r²SCAN run on HNiRh (P3m1) finished: density = 10.00 g/cm³, cohesive energy = 4.08 eV/atom, states at Fermi level = 0.707 per eV per atom
GGA-PBE run on Ga4Hf4Ni7 (P-43m) finished: bulk modulus = 151 GPa
r²SCAN run on AlH6K2Na (Fm-3m) finished: density = 1.72 g/cm³, energy above competing phases = -31 meV/atom, cohesive energy = 2.39 eV/atom
the learned potential PET-OMATPES run on Ba3O5Rh (P4/mmm) finished: height above the crystal of the lowest other structure found, as a learned potential alone relaxes both = 10 meV per atom
r²SCAN+rVV10 run on double perovskite Ca2CoO6Te finished: volume = 11.6 Å³ per atom
r²SCAN run on IrBe3 (I4/mmm) finished: formation energy = -0.47 eV per atom
r²SCAN fit to orders, Monte Carlo run on CdCr2Te4 (Fd-3m) finished: Curie temperature by the fit to orders = 186 K
r²SCAN run on Mg(BF4)I (P3) finished: formation energy = -2.79 eV per atom
r²SCAN+rVV10 run on KPdRbS6 (C2/m) finished: net magnetic moment = 0.00 μB per atom
GGA-PBE run on AlBeMn3Si4 (Fdd2) finished: formation energy = -0.36 eV per atom
GGA-PBE run on CdO4Pd3 (Pm-3n) finished: volume = 12.3 Å³ per atom [lab value: volume 11.83 Å³/atom (diffraction)]
r²SCAN run on Pt3SiTh2 (P4/nmm), treated as non-magnetic finished: density = 14.22 g/cm³, cohesive energy = 6.69 eV/atom, states at Fermi level = 0.799 per eV per atom
r²SCAN run on brannerite-type MnV2O6 (C2/m) finished: volume = 11.2 Å³ per atom [lab value: volume 11.39 Å³/atom (diffraction)]
r²SCAN run on GdO(OH) (P212121) finished: largest atomic moment = 6.87 μB, magnetisation = 0.00 T, lead of parallel spins over the best other order = -4 meV per magnetic atom
r²SCAN+rVV10 run on Br2F2K2Pd (Cmmm) finished: net magnetic moment = 0.00 μB per atom
HSEsol run on Ba2Se3Zn (Pnma) finished: volume = 28.9 Å³ per atom